SnSiO4 in P2, -3% uniaxial strain along [010] | DFT (PBE) (remark: doubtful) | hole effective mass mh* harmonically averaged over directions 5.910 m_0
Hf2Si4C3Ge3 in P3m1 | PET-OMAD-S (machine-learned potential) | volume per atom 17 A^3/atom
MnP-type NiSi in Pnma, -0.5% uniaxial strain along [010] | PET-MAD-S 1.6 (machine-learned potential) | volume per atom 12 A^3/atom; vs measured: unstrained NiSi (Pnma): volume 12.15 Å³/atom (diffraction)
full-Heusler CrRu2Si | DFT (PBEsol) (remark: not the ground state) | formation energy -0.4 eV/atom
Mg2CdZn2Te5 in Imm2, -1.5% biaxial strain in the (010) plane | r2SCAN meta-GGA | largest Te–ligand distance in the first coordination shell 2.809 Å | εzz (z normal to the (010) plane) 1.270 %
rocksalt titanium(III) nitride in Fm-3m, #225 | DFT (PBEsol) | DOS near EF (about ±0.2 eV) 0.401 states/eV per atom | average Fermi velocity 7.387 10⁵ m/s | Hill shear modulus 196.9 GPa | modulus of elasticity (Hill average) 485.6 GPa | elastic stiffness c11 644.6 GPa | elastic stiffness c12 133.2 GPa; vs measured: shear modulus 173 GPa (Brillouin scattering), Young's modulus 450 GPa (298 K), C11 631 GPa (cubic), C12 171 GPa (cubic)
O6 Pb1 Sr1 Zr2 in I-42m, #121 | vdW-DF2 (remark: doubtful: it includes the strain energy of another functional's geometry) | formation energy -3.2 eV/atom
carborundum in P63/mmc, #194 | HSE06@PBE | calculated minimum vertical band gap 2.304 eV; vs measured: SiC (cubic, F-43m): smallest direct gap 6.0 eV (300 K)